Computed values

tetragonal NiCu2Si in I4/mmm; DFT-PBEsol (remark: without LO-TO splitting); highest optical phonon frequency at Γ 287 cm^-1
hexagonal AgTi in P-6m2; r2SCAN+rVV10 (remark: doubtful: it includes the strain energy of another functional's geometry); ΔH_f 0.0 eV atom⁻¹; vs measured: AgTi (P4/nmm): formation enthalpy -3.199 kJ/mol, or -0.01658 eV/atom (powder, direct synthesis calorimetry)
trigonal Mg3Cd3SeTe5 in P3m1; DFT (LDA); average electron effective mass 0.12 m_0
tetragonal BaRu2AsP in I4mm; DFT-r2SCAN; ab-plane electron-phonon resistivity at 300 K 23.00 μΩ-cm; phonon-induced electrical resistivity in the c direction at 300 K 39.78 μΩ-cm; λ_ep 0.243; conduction-electron mean free path at 300 K 9.756 nm
RhCu2Al3 in P-3m1; r2SCAN+SOC; mean density of states in a window of roughly ±0.2 eV centred on E_F 0.218 states/eV per atom
ScMo5 in C2/m, at 12 GPa; WC; average volume per atom 15 A^3/atom
NiAs-type MgSe; r2SCAN+D4; static dielectric constant 14
rhombohedral InAl4P4Sb in R3m, -1.5% uniaxial strain along [11-20]; optB88-vdW; theoretical band-gap energy 0.2 eV
triclinic AlPTeSe3 in P1; r2SCAN+D3(BJ); ΔH_f -0.4 eV atom⁻¹
monoclinic BaTiAs2O8 in C2/m; DFT-r2SCAN; static dielectric constant 17
rhombohedral BaSrAuGa in R3m, on the lattice of BaSrIrGa; r2SCAN+rVV10; theoretical band-gap energy 0.0 eV
orthorhombic Ca3GeS4 in Pmm2; mBJ; average electron effective mass 0.53 m_0
tetragonal Zr3Sc3Ru2Au4 in I4/mmm; DFT-r2SCAN; lowest zone-centre optic mode frequency (negative when imaginary) 43.62 cm^-1
tetragonal ZrCl4 in I-42m, at 8 GPa; HSE06+D3; theoretical band-gap energy 5.0 eV
monoclinic CeZrPd2Sb2 in C2/m, +1.5% uniaxial strain along [11-20]; DFT-PBEsol; max. atomic spin moment m_s 0.709 μB; strain energy per atom 1.868 meV atom⁻¹; uniaxial stress (tension positive) 1.903 GPa
Zr2CuAs4 in P-4m2, +1.5% biaxial strain in the (001) plane, other dimensions held; r2SCAN+SOC; mean density of states in a window of roughly ±0.2 eV centred on E_F 0.217 states/eV per atom; strain energy per atom 7.063 meV atom⁻¹; average in-plane stress (σ_xx + σ_yy)/2 (tensile > 0) 3.979 GPa
MoPt in Pmma, +3.6% shear strain between [010] and [001]; DFT (LDA); mean density of states in a window of roughly ±0.2 eV centred on E_F 0.725 states/eV per atom; ⟨v_F⟩ 3.819 10⁵ m/s; strain energy per atom 8.597 meV atom⁻¹; shear stress component 5.189 GPa
orthorhombic Ti2Ni2Si in Immm; vdW-DF2 (remark: doubtful: it includes the strain energy of another functional's geometry); ΔH_f -0.4 eV atom⁻¹
monoclinic In4As2NP in Cm, at 0.5 GPa; r2SCANh; theoretical direct gap E_g,dir 0.196 eV
tetragonal NiSn4 in I4/mmm, +2.4% biaxial strain in the (001) plane, other dimensions held; MACE-MPA-0 (machine-learned potential); strain energy per atom 12.39 meV atom⁻¹; average in-plane stress (σ_xx + σ_yy)/2 (tensile > 0) 3.214 GPa
Zn2Ni3As in R-3m; DFT-PBEsol; theoretical band-gap energy 0.0 eV
Cd5S3Se2 in I-4m2, +2% uniaxial strain along [001], other dimensions held; DD-RSH-CAM; theoretical direct gap E_g,dir 2.081 eV
trigonal RbHgInF6 in P312; DFT-PBEsol; incompressibility 26 GPa
tetragonal SiC in P-4m2; DFT-PBEsol; ΔH_f 0.5 eV atom⁻¹; vs measured: SiC (phase not stated): formation enthalpy -65.3 kJ/mol (298 K, marked uncertain)